{"formula": "stannite copper zinc germanium selenide", "xc": "r²SCAN", "volume per atom [Å³ per atom]": 21.8, "experiment": "volume 21.73 Å³/atom (diffraction)"}
{"formula": "Be8ErV4", "sg": "I4/mmm", "xc": "GGA-PBE", "a-axis lattice constant [Å]": 8.658, "c-axis length [Å]": 4.279}
{"formula": "half-Heusler CoMnSb", "xc": "CHGNet 0.3.0 (machine-learned potential)", "K0 [GPa]": 104}
{"formula": "BaSrMg4Sb4", "sg": "P-3m1", "xc": "HSE06@PBE", "theoretical bandgap energy [eV]": 1.42}
{"formula": "α-sodium metavanadate", "sg": "C2/c", "case": "+2% equibiaxial strain in (001), other strain components zero", "xc": "GGA-PBE", "remark": "doubtful", "conduction-band effective mass [m_e]": 9.03}
{"formula": "zinc-blende CdTe", "sg": "F-43m", "xc": "r²SCAN", "theoretical density [g/cm3]": 5.651, "⟨dNN⟩ [Å]": 2.840, "a-axis lattice constant [Å]": 6.558, "smallest separation between any cadmium atom and another atom [Å]": 2.840, "experiment": "density 5.85 g/cm³ (polycrystal, hot-pressed), a = 6.48 Å (zincblende, 300 K)"}
{"formula": "defect chalcopyrite zinc gallium selenide", "case": "(001)-plane biaxial strain: +2%", "xc": "GLLB-SC", "conduction-band effective mass [m_e]": 0.16}
{"formula": "magnesium tin nitride", "sg": "P3m1", "case": "12 GPa", "xc": "GGA-PBE", "remark": "doubtful: so small a gap may close between the k-points", "theoretical bandgap energy [eV]": 0.03, "experiment": "MgSnN2 (alloy, Fm-3m) at ambient pressure: band gap 2.3 eV"}
{"formula": "Sr2SbNbO6", "sg": "I4/m", "xc": "revTPSS", "hole conductivity effective mass (directional harmonic mean) [m_e]": 0.280}
{"formula": "Li2GeWO6", "sg": "R-3", "case": "(10-10)-plane biaxial strain: +2.4%", "xc": "DFT-LDA", "volume per atom [Å³ per atom]": 9.7}
{"formula": "Ag2LiScCl6", "sg": "Fm-3m", "xc": "TASK", "conduction-band effective mass [m_e]": 0.49}
{"formula": "BiSbAs2O8", "sg": "Pm", "case": "uniaxially strained by +3% along [001], zero transverse strain", "xc": "r²SCAN", "theoretical bandgap energy [eV]": 3.53}